DFT results

DFT (r2SCAN) predicts that CdIn2GeN4 (space group I-42m, tetragonal) (at T = 600 K) has a lattice heat conductivity of 16 W/m-K, an isotopically pure lattice thermal conductivity of 16 W/m-K, a κph with boundary scattering for 100 nm grains of 7.8 W/m-K, a lattice thermal diffusivity αL of 5.9 mm²/s, a volumetric heat capacity at constant volume of 2.67 MJ/(m³ K) and an anharmonic linewidth/frequency (heat-capacity-weighted, %) of 1.3.

DFT (r2SCAN) predicts that orthorhombic perovskite terbium scandate (at T = 600 K) has a lattice heat conductivity of 2.0 W/m-K, an isotopically pure lattice thermal conductivity of 2.0 W/m-K, a κph with boundary scattering for 100 nm grains of 1.7 W/m-K, a lattice thermal diffusivity αL of 0.62 mm²/s, a volumetric heat capacity at constant volume of 3.16 MJ/(m³ K) and an anharmonic linewidth/frequency (heat-capacity-weighted, %) of 7.2.

DFT (r2SCAN) predicts that Y2MoO6 (space group I4_1/acd, tetragonal) (at T = 300 K) has a lattice heat conductivity of 2.5 W/m-K, an isotopically pure lattice thermal conductivity of 2.5 W/m-K, a κph with boundary scattering for 100 nm grains of 2.4 W/m-K, a lattice thermal diffusivity αL of 1.0 mm²/s, a volumetric heat capacity at constant volume of 2.45 MJ/(m³ K) and an anharmonic linewidth/frequency (heat-capacity-weighted, %) of 4.2.

DFT (r2SCAN) gives MgGa2TeO6 (space group C2/c, monoclinic) (at T = 300 K) a lattice heat conductivity of 7.4 W/m-K, an isotopically pure lattice thermal conductivity of 7.5 W/m-K, a κph with boundary scattering for 100 nm grains of 4.7 W/m-K, a lattice thermal diffusivity αL of 2.8 mm²/s, a volumetric heat capacity at constant volume of 2.61 MJ/(m³ K) and an anharmonic linewidth/frequency (heat-capacity-weighted, %) of 1.7.

DFT (r2SCAN) predicts that CuPtRhS4 (space group Imma, orthorhombic) (at T = 600 K) has a lattice thermal conductivity along the a axis of 7.5 W/m-K, a κ_lat (b axis) of 9.4 W/m-K and a c-axis phonon thermal conductivity kph of 7.5 W/m-K.

DFT (r2SCAN) gives L12 PtCu3 (at T = 600 K) (remark: metallic, and in good metals electrons carry most of the heat; by r2SCAN, their part is 230 W/(m K) at 300 K; the lattice part leaves out scattering by electrons, so may be too high) a lattice heat conductivity of 2.7 W/m-K, an isotopically pure lattice thermal conductivity of 2.7 W/m-K, a κph with boundary scattering for 100 nm grains of 2.3 W/m-K, a lattice thermal diffusivity αL of 0.82 mm²/s, a volumetric heat capacity at constant volume of 3.27 MJ/(m³ K) and an anharmonic linewidth/frequency (heat-capacity-weighted, %) of 4.7.

DFT (r2SCAN) predicts that Bi4O7 (space group P-1) (at 300 K) has a lattice thermal conductivity along the a axis of 0.99 W/m-K, a κ_lat (b axis) of 0.89 W/m-K and a c-axis phonon thermal conductivity kph of 1.4 W/m-K.

DFT (r2SCAN) gives SrVTeO6 (space group P312, trigonal) (at T = 600 K) a lattice thermal conductivity along the a axis of 2.2 W/m-K, a κ_lat (b axis) of 2.2 W/m-K and a c-axis phonon thermal conductivity kph of 1.4 W/m-K.

DFT (r2SCAN) gives Mn2GaCr3Se8 (space group R-3m, rhombohedral) (at T = 300 K) a lattice thermal conductivity along the a axis of 7.1 W/m-K, a κ_lat (b axis) of 7.1 W/m-K and a c-axis phonon thermal conductivity kph of 6.4 W/m-K.

DFT (r2SCAN) gives Ca5Sn2P6 (space group Pbam, orthorhombic) (at T = 600 K) a lattice heat conductivity of 1.2 W/m-K, an isotopically pure lattice thermal conductivity of 1.2 W/m-K, a κph with boundary scattering for 100 nm grains of 1.1 W/m-K, a lattice thermal diffusivity αL of 0.70 mm²/s, a volumetric heat capacity at constant volume of 1.70 MJ/(m³ K) and an anharmonic linewidth/frequency (heat-capacity-weighted, %) of 4.9.

r²SCAN+rVV10 gives Ga2AlAsTe3 (space group Cm, monoclinic) (at T = 600 K) a lattice thermal conductivity along the a axis of 2.2 W/m-K, a κ_lat (b axis) of 3.9 W/m-K and a c-axis phonon thermal conductivity kph of 2.0 W/m-K.

DFT (r2SCAN) predicts that Ti3O3N2 (space group Cm, monoclinic) (at T = 600 K) has a lattice heat conductivity of 4.9 W/m-K, an isotopically pure lattice thermal conductivity of 4.9 W/m-K, a κph with boundary scattering for 100 nm grains of 3.8 W/m-K, a lattice thermal diffusivity αL of 1.5 mm²/s, a volumetric heat capacity at constant volume of 3.31 MJ/(m³ K) and an anharmonic linewidth/frequency (heat-capacity-weighted, %) of 6.4.

DFT (r2SCAN) predicts that dysprosium orthotantalate (space group P2/c, monoclinic) (at T = 600 K) has a lattice thermal conductivity along the a axis of 4.1 W/m-K, a κ_lat (b axis) of 2.8 W/m-K and a c-axis phonon thermal conductivity kph of 4.1 W/m-K.

r²SCAN+U predicts that CaMo2O4 (space group Fd-3m, cubic) (at T = 300 K) has a lattice heat conductivity of 14 W/m-K, an isotopically pure lattice thermal conductivity of 14 W/m-K, a κph with boundary scattering for 100 nm grains of 8.1 W/m-K, a lattice thermal diffusivity αL of 5.7 mm²/s, a volumetric heat capacity at constant volume of 2.39 MJ/(m³ K) and an anharmonic linewidth/frequency (heat-capacity-weighted, %) of 0.83.

DFT (r2SCAN) predicts that L21 Co2MnGa (at T = 600 K) (remark: metallic, and in good metals electrons carry most of the heat; by PBEsol, their part is 26 W/(m K) at 300 K; the lattice part leaves out scattering by electrons, so may be too high) has a lattice heat conductivity of 15 W/m-K, an isotopically pure lattice thermal conductivity of 15 W/m-K, a κph with boundary scattering for 100 nm grains of 12 W/m-K, a lattice thermal diffusivity αL of 4.2 mm²/s, a volumetric heat capacity at constant volume of 3.54 MJ/(m³ K) and an anharmonic linewidth/frequency (heat-capacity-weighted, %) of 0.94.

DFT (r2SCAN) gives MgPd3O6 (space group Cmmm, orthorhombic) (at T = 600 K) a lattice heat conductivity of 12 W/m-K, an isotopically pure lattice thermal conductivity of 12 W/m-K, a κph with boundary scattering for 100 nm grains of 7.4 W/m-K, a lattice thermal diffusivity αL of 3.3 mm²/s, a volumetric heat capacity at constant volume of 3.46 MJ/(m³ K) and an anharmonic linewidth/frequency (heat-capacity-weighted, %) of 2.7.

DFT (r2SCAN) predicts that Na2PtS2 (space group Cmc2_1, orthorhombic) (at T = 300 K) has a lattice heat conductivity of 2.9 W/m-K, an isotopically pure lattice thermal conductivity of 2.9 W/m-K, a κph with boundary scattering for 100 nm grains of 2.3 W/m-K, a lattice thermal diffusivity αL of 1.5 mm²/s, a volumetric heat capacity at constant volume of 1.91 MJ/(m³ K) and an anharmonic linewidth/frequency (heat-capacity-weighted, %) of 3.4.

r²SCAN+rVV10 predicts that tetragonal thallium monoselenide (at T = 300 K) has a lattice heat conductivity of 0.56 W/m-K, an isotopically pure lattice thermal conductivity of 0.56 W/m-K, a κph with boundary scattering for 100 nm grains of 0.51 W/m-K, a lattice thermal diffusivity αL of 0.39 mm²/s, a volumetric heat capacity at constant volume of 1.44 MJ/(m³ K) and an anharmonic linewidth/frequency (heat-capacity-weighted, %) of 7.1. When it is measured, the thermal conductivity is 0.62 W/(m K) (295 K, less the electrons' part, lattice part).

r²SCAN+rVV10 predicts that Ba3GdInS6 (space group R-3c, rhombohedral) (at T = 300 K) has a lattice heat conductivity of 1.9 W/m-K, an isotopically pure lattice thermal conductivity of 1.9 W/m-K, a κph with boundary scattering for 100 nm grains of 1.3 W/m-K, a lattice thermal diffusivity αL of 1.3 mm²/s, a volumetric heat capacity at constant volume of 1.47 MJ/(m³ K) and an anharmonic linewidth/frequency (heat-capacity-weighted, %) of 2.8.

DFT (r2SCAN) gives Ca2ZrTiSi2O10 (space group P-1, triclinic) (at T = 300 K) a lattice thermal conductivity along the a axis of 3.1 W/m-K, a κ_lat (b axis) of 3.7 W/m-K and a c-axis phonon thermal conductivity kph of 2.9 W/m-K.

DFT (r2SCAN) gives PdAl (space group P2_13, cubic) (at T = 600 K) (remark: metallic, and in good metals electrons carry most of the heat; by r2SCAN, their part is 55 W/(m K) at 300 K; the lattice part leaves out scattering by electrons, so may be too high) a lattice heat conductivity of 3.6 W/m-K, an isotopically pure lattice thermal conductivity of 3.6 W/m-K, a κph with boundary scattering for 100 nm grains of 2.7 W/m-K, a lattice thermal diffusivity αL of 1.3 mm²/s, a volumetric heat capacity at constant volume of 2.81 MJ/(m³ K) and an anharmonic linewidth/frequency (heat-capacity-weighted, %) of 3.6.

DFT (r2SCAN) gives SrCa4O5 (space group C2/m, monoclinic) (at T = 300 K) a lattice thermal conductivity along the a axis of 7.7 W/m-K, a κ_lat (b axis) of 9.6 W/m-K and a c-axis phonon thermal conductivity kph of 6.8 W/m-K.

r²SCAN+rVV10 predicts that Sc3AsTe3 (space group P2_1/m, monoclinic) (at T = 300 K) has a lattice thermal conductivity along the a axis of 3.5 W/m-K, a κ_lat (b axis) of 6.4 W/m-K and a c-axis phonon thermal conductivity kph of 3.5 W/m-K.

DFT (r2SCAN) gives Ca3SeO6 (space group R-3, rhombohedral) (at T = 300 K) a lattice thermal conductivity along the a axis of 9.2 W/m-K, a κ_lat (b axis) of 9.2 W/m-K and a c-axis phonon thermal conductivity kph of 8.3 W/m-K.